Computed values

| compound | space group | case | method | remark | result | experiment |
|---|---|---|---|---|---|---|
| MnZn2S3 | I-4m2 | - | r2SCAN+rVV10 | - | electron effective mass 0.50 m₀ | - |
| NbO$_8$Sc$_2$Ta | P2 | -1.5% [001] uniaxial strain | revTPSS | - | calculated minimum direct band gap 3.845 eV | - |
| AgCu$_2$Sn | R$\bar{3}$m | at 4.5 gigapascals | LAK | - | near-Fermi-level density of states (DOS, window half-width ≈ 0.2 eV) 0.206 states/eV per atom | - |
| B2 AlCo | - | biaxial ε$_∥$ = -0.5%, (001) plane | DFT-PBE | - | ρ 6.190 g/cm³; mean nearest-neighbor separation 2.465 Å; minimum first-shell distance around Co 2.465 Å; first-shell Co bond distance (max.) 2.465 Å; relative change in the (001) interplanar spacing 0.449 % | unstrained AlCo (B2, Pm-3m): density 6.14 g/cm³ (from lattice parameters) |
| C$_5$Si$_4$Sn | P3m1 | biaxial ε$_∥$ = +1.5%, (0001) plane | HSE06@PBE | - | calculated minimum direct band gap 3.461 eV | - |
| AlTl$_2$ | I4/mmm | - | DFT-PBE | - | ρ 8.984 g/cm³; mean nearest-neighbor separation 3.194 Å; a 3.348 Å; c-axis length 14.37 Å; mean Tl-site bond distance (CN = 13) 3.494 Å | - |
| CuO$_3$Ta | R$\bar{3}$c | - | DFT-PBEsol | doubtful | directionally averaged hole effective mass (harmonic mean) 3.462 m₀ | - |
| Ta2O5 | Cmmm | - | PET-MAD-S 1.6 (machine-learned potential) | - | volume 13.8 Å^3/atom | Ta2O5 (Pmmm): volume 12.73 Å³/atom (diffraction) |
| cubic CsHgCl3 | Pm-3m | - | DFT-PBE | - | volume 31.5 Å^3/atom | volume 32.20 Å³/atom (diffraction) |
| ZnSiN2 | R3m | - | PET-OMat-S (machine-learned potential) | - | elastic tensor component C$_{44}$ 77.27 GPa | - |
| B2 AuLu | - | - | DFT-PBE | without LO-TO splitting | highest-frequency Γ mode without LO–TO splitting 81 cm^-1 | - |
| Ca4ZnO5 | I4/mmm | -3% uniaxial strain along [001] | DFT-PBE | - | a 3.413 Å; c-axis length 22.78 Å; ρ 3.826 g/cm³; mean nearest-neighbor separation 2.220 Å; minimum first-shell distance around O 2.118 Å; first-shell O bond distance (max.) 2.413 Å | - |
| AsKMnO$_4$ | Pna2$_1$ | - | DFT-r2SCAN | - | highest spin moment of any atom 4.520 Bohr magnetons | - |
| α-Fe | - | - | DFT-r2SCAN | - | bulk modulus 180 GPa | bulk modulus 166.4 GPa (body-centered cubic, ultrasonic) |
| CdMgTe$_4$Zn$_2$ | Pm | - | DFT-PBEsol | - | E$_{form}$ -0.48 eV atom⁻¹ | - |
| Co$_3$Ge$_2$Nb$_3$Si | P$\bar{6}$2m | biaxial ε$_∥$ = -3%, (10$\bar{1}$0) plane | DFT-PBEsol | - | near-Fermi-level density of states (DOS, window half-width ≈ 0.2 eV) 0.839 states/eV per atom; spin polarization ratio near the Fermi energy -11.46 %; highest spin moment of any atom 0.191 Bohr magnetons; strain-induced change in total energy 28.98 meV per atom; average in-plane normal stress (+ tensile, − compressive) -11.16 GPa | - |
| InGa3S4 | P3m1 | - | HSE06@PBE | - | calculated minimum direct band gap 2.072 eV | - |
| Nb$_3$O$_8$V | Cmmm | - | DFT-PBE | - | net magnetic moment μ 0.28 Bohr magnetons per atom | - |
| Ag4CuNiSn2 | Pm | +1.6% biaxial strain in the (100) plane | DFT-PBE | - | a 5.135 Å; lattice constant b 4.682 Å; c-axis length 5.921 Å; ρ 9.236 g/cm³; mean nearest-neighbor separation 2.766 Å; minimum first-shell distance around Ni 2.705 Å | - |
| AsBi$_5$Se$_3$Te$_3$ | P3m1 | - | rVV10 | - | volume 32.3 Å^3/atom | - |
| Al$_3$AsP$_2$ | Pmm2 | shear strain of +3.6% between the [001] and [100] directions | DFT (LDA) | - | electron effective mass 0.30 m₀ | - |
| α-BeBr$_2$ | - | +1.5% [001] uniaxial strain | PBE+D3(BJ) | - | strain-induced change in total energy 0.790 meV per atom; tension-positive uniaxial stress 0.720 GPa | - |
| CaO$_6$PbSnTi | I$\bar{4}$ | - | SevenNet-0 (machine-learned potential) | - | volume 12.7 Å^3/atom | - |
| Ti5Co4Sb4 | R3m | - | DFT-PBE | - | volume 16.8 Å^3/atom | - |
| Ru$_2$TiW | P4/mmm | - | AM05 | - | E$_{form}$ -0.26 eV atom⁻¹ | - |
| cubic F$_2$Sr | Fm$\bar{3}$m | biaxial ε$_∥$ = +0.5%, (110) plane | DFT-PBEsol | without LO-TO splitting | highest-frequency Γ mode without LO–TO splitting 283 cm^-1 | unstrained F2Sr (fluorite, Fm-3m): highest zone-centre phonon 383 cm⁻¹ (300 K) |
| Al$_2$LuO$_6$Y | I$\bar{4}$2m | - | DFT-r2SCAN | - | volume 9.9 Å^3/atom | - |
| CdPbSTe | Pmm2 | - | PET-OMAD-S (machine-learned potential) | - | volume 26.7 Å^3/atom | - |
| WMoO4 | P-6m2 | -3% biaxial strain in the (0001) plane | PBE+D3(BJ) | - | directionally averaged hole effective mass (harmonic mean) 0.555 m₀; average in-plane normal stress (+ tensile, − compressive) -22.81 GPa | - |
| GeSn | Fmmm | biaxial ε$_∥$ = +4.5%, (001) plane | DFT-PBE | - | a 5.729 Å; lattice constant b 6.376 Å; c-axis length 10.79 Å; ρ 6.450 g/cm³; mean nearest-neighbor separation 2.793 Å; minimum first-shell distance around Sn 2.901 Å | - |
| Ge | P6$_3$/mmc | - | DFT-r2SCAN | - | near-Fermi-level density of states (DOS, window half-width ≈ 0.2 eV) 0.434 states/eV per atom | - |
| Co2MnY3 | I4_1/amd | - | DFT-PBE | - | E$_{form}$ -0.05 eV atom⁻¹ | - |